{"formula": "Nb2WSi6", "sg": "#21", "xc": "DFT-r2SCAN", "formation energy [eV per atom]": -0.44}
{"formula": "PtTeSe3S", "sg": "#1", "xc": "DFT (LDA)", "remark": "doubtful: it includes the strain energy of another functional's geometry", "formation energy [eV per atom]": -0.17}
{"formula": "Mn2CoRh5Al8", "sg": "I4/mmm", "xc": "DFT-PBEsol", "formation energy [eV per atom]": -0.81}
{"formula": "NbMoPt4", "sg": "#47", "xc": "DFT-PBEsol", "formation energy [eV per atom]": -0.57}
{"formula": "Zr4NiGa", "sg": "#124", "xc": "DFT (LDA)", "remark": "doubtful: it includes the strain energy of another functional's geometry", "formation energy [eV per atom]": -0.38}
{"formula": "Ru5Rh3Co4", "sg": "#156", "xc": "MACE-MPA-0 (machine-learned potential)", "formation energy [eV per atom]": 0.07}
{"formula": "cubic double perovskite Sr2CrReO6", "xc": "DFT-PBEsol", "remark": "doubtful", "formation energy [eV per atom]": -2.39}
{"formula": "Au4In2Sb", "sg": "#166", "xc": "DFT-r2SCAN", "formation energy [eV per atom]": -0.09}
{"formula": "MgRh2Al", "sg": "#123", "xc": "r2SCAN+SOC", "formation energy [eV per atom]": -0.89}
{"formula": "In4AlP2Sb3", "sg": "#5", "xc": "DFT-r2SCAN", "formation energy [eV per atom]": -0.30}
{"formula": "ilmenite NiTiO3", "sg": "#148", "xc": "DFT-r2SCAN", "remark": "not the ground state", "formation energy [eV per atom]": -2.48, "expt.": "formation enthalpy = -1202 kJ/mol (298 K, Kubaschewski's thermochemical tables)"}
{"formula": "Ca2ZrSnP2N2", "sg": "#10", "xc": "MACE-MPA-0 (machine-learned potential)", "formation energy [eV per atom]": -0.61}
{"formula": "PdAu12In6", "sg": "#148", "xc": "r2SCAN+SOC", "formation energy [eV per atom]": -0.16}
{"formula": "Cs4RuO4", "sg": "I4/m", "xc": "MACE-MPA-0 (machine-learned potential)", "remark": "not the ground state", "formation energy [eV per atom]": -1.28}
{"formula": "Hf2ZrN", "sg": "#65", "xc": "DFT-PBEsol", "formation energy [eV per atom]": -1.02}
{"formula": "AlRh7Ni6Ag2", "sg": "#121", "xc": "MACE-MPA-0 (machine-learned potential)", "formation energy [eV per atom]": 0.01}
{"formula": "HfTi3Cr3N7", "sg": "#107", "xc": "DFT-PBEsol", "remark": "not the ground state", "formation energy [eV per atom]": -1.29}
{"formula": "TiNb3Ni4", "sg": "#107", "xc": "DFT-PBEsol", "formation energy [eV per atom]": -0.23}
{"formula": "Zr3MoRu2Si3", "sg": "Amm2", "xc": "PET-OMat-S (machine-learned potential)", "formation energy [eV per atom]": -0.86}
{"formula": "Co3Pd2", "sg": "#194", "xc": "DFT-HSE06", "formation energy [eV per atom]": -0.19}
{"formula": "Nb4GaSb2", "sg": "#140", "xc": "GAM", "remark": "doubtful: it includes the strain energy of another functional's geometry", "formation energy [eV per atom]": -0.32}
{"formula": "TiPdP", "sg": "#62", "xc": "DFT-HSE06", "remark": "doubtful: it includes the strain energy of another functional's geometry", "formation energy [eV per atom]": -1.07}
{"formula": "Pt2ZnGa2", "sg": "#127", "xc": "PET-OMat-S (machine-learned potential)", "formation energy [eV per atom]": -0.48}
{"formula": "Ga6P5As", "sg": "#157", "xc": "DFT-r2SCAN", "formation energy [eV per atom]": -0.50}